DFT results

According to r2SCAN+SOC, tetragonal Ta2WAl (space group P4/mmm) has an electronic density of states near the Fermi level (within about 0.4 eV) of 0.506 states/eV per atom.
At the DFT-PBEsol level, tetragonal TiV2Ge2 (space group P4/mbm) shows an electronic density of states near the Fermi level (within about 0.4 eV) of 0.616 states/eV per atom.
At the HISS level, tetragonal ErPd2Si2 (space group I4/mmm) shows an electronic density of states near the Fermi level (within about 0.4 eV) of 0.363 states/eV per atom, a spin polarization around the Fermi energy of -2.82 % and a maximum atom-resolved spin moment of 3.023 μB. Measurements on it find an ordered moment of 8.2 μB (for Er, 166Er Mössbauer hyperfine field).
According to hybrid DFT (HSE06), Zn substituting for Al in CoGa4Al (space group I4/mcm) (1 in 4) has an electronic density of states near the Fermi level (within about 0.4 eV) of 0.334 states/eV per atom.